Computed values

| compound | symmetry | system | functional | remark | result | measured |
|---|---|---|---|---|---|---|
| CdFeSe₂ | Cm, monoclinic | - | DFT-PBEsol | - | net magnetic moment 0.00 μB/atom | - |
| Zr₃HfO₈ | R3̄m, rhombohedral | - | DFT-PBE | - | calculated smallest direct gap 3.736 eV | - |
| hcp Ag | P63/mmc | +1.5% biaxial strain in the (0001) plane | PBE+D3(BJ) | - | density of states within about 0.2 eV of the Fermi level 0.290 states/eV per atom; mean Fermi velocity 12.96 10⁵ m/s; mean in-plane stress, positive in tension 2.714 GPa | - |
| 4H-ZnS | P63mc | +4.5% shear strain between [11-20] and [1-100] | PW91 | - | calculated smallest direct gap 2.117 eV | unstrained ZnS (4H, P63mc): band gap 3.85 eV |
| NaCl-type strontium sulphide | - | +3% uniaxial deformation along [001], cell otherwise fixed | LAK | - | hole mass (harmonic mean over directions) 0.618 m_e; energy relative to the unstrained cell 7.826 meV/atom; uniaxial stress, positive in tension 3.048 GPa | - |
| Ru₂CoNiSi₈ | Cm, monoclinic | uniaxial strain ε = -2% along [010] | PET-OMat-S (machine-learned potential) | - | energy relative to the unstrained cell 2.660 meV/atom; uniaxial stress, positive in tension -2.984 GPa | - |
| B20 RuGe | P213 | at 8 GPa | SCAN | - | calculated band gap 0.23 eV | RuGe (B20 cubic, P213) at ambient pressure: band gap 0.15 eV (ceramic, electrical resistivity) |
| BaAl₄ | I4/mmm, tetragonal | uniaxial strain ε = -0.75% along [001] | LAK | - | density of states within about 0.2 eV of the Fermi level 0.244 states/eV per atom | - |
| Al₂AsSb | P4̄m2, tetragonal | (001) plane strained biaxially by -2% | MACE-MPA-0 (machine-learned potential) | without LO-TO splitting | highest zone-center phonon frequency 320 cm-1 | - |
| corundum-type vanadium(III) oxide | - | uniaxial strain ε = -1.5% along [0001] | DFT-PBE | - | net magnetic moment 0.45 μB/atom | - |
| CoPtPdNi | Pmmm, orthorhombic | - | DFT (r2SCAN) | - | density of states within about 0.2 eV of the Fermi level 0.952 states/eV per atom; mean Fermi velocity 3.377 10⁵ m/s; spin polarisation near the Fermi level -72.08 %; largest spin moment on one atom 2.291 μB | - |
| Hf₂Sn₂TeS₃Se₄ | - | nanosheet, under an in-plane biaxial strain of -1% | PET-OMat-S (machine-learned potential) | - | energy relative to the unstrained cell 1.699 meV/atom; mean in-plane stress, positive in tension -0.675 N/m | - |